| Formula | Space group | System | Method | Remark | Result | expt. |
|---|---|---|---|---|---|---|
| TaNbRu2 | P4/mmm | -3% biaxial strain in the (100) plane | PBEsol | - | density of electronic states g(E) within roughly 0.2 eV on either side of the Fermi level 1.048 states/eV per atom; mean in-plane stress σ_∥ (positive = tensile) -10.24 GPa | - |
| LiInC₁₂ | P6/mmm, no. 191 | - | PBE | doubtful | atomic volume 13.9 Å³ per atom | - |
| ZrCd3 | Pm-3m | - | PBE | - | atomic volume 21.7 Å³ per atom | ZrCd3 (P4/mmm): volume = 20.99 Å³/atom (diffraction) |
| cubic RbCdF3 | Pm-3m | - | LDA | - | atomic volume 16.2 Å³ per atom | - |
| Zn₅Ga | P6̄m2, no. 187 | -4.5% [11̄00] uniaxial strain | WC | - | atomic volume 14.1 Å³ per atom | - |
| Mg₂₃Eu₆Si | Fm3̄m, no. 225 | - | PBE+U | - | net spin moment 0.00 μB/atom | - |
| Ti₃Nb₃Al₂C₄ | P3m1, no. 156 | - | PBE | doubtful: it includes the strain energy of another functional's geometry | enthalpy of formation -0.73 eV/atom | - |
| NbWS2Se2 | - | sheet, -0.75% biaxial strain in its plane | CHGNet 0.3.0 (machine-learned potential) | - | E(ε) − E(0) 0.823 meV per atom; average in-plane stress (tensile positive) -0.444 N/m | - |
| Ti₃Ni₃Al₂ | Pm, no. 6 | biaxial ε_∥ = +2%, (001) plane | SevenNet-0 (machine-learned potential) | - | atomic volume 13.8 Å³ per atom | - |
| InScZnO₄ | R3m, no. 160 | biaxial ε_∥ = -1.6%, (112̄0) plane | PBEsol | - | E(ε) − E(0) 4.303 meV per atom; mean in-plane stress σ_∥ (positive = tensile) -3.196 GPa | - |
| Ga₂NAs | P3m1, no. 156 | - | PBE | - | atomic volume 17.4 Å³ per atom | - |
| AgMn₄O₈ | R3̄m, no. 166 | +0.8% [112̄0] uniaxial strain | MACE-MPA-0 (machine-learned potential) | - | E(ε) − E(0) -4.028 meV per atom; stress along the uniaxial loading direction (positive for tension) -0.251 GPa | - |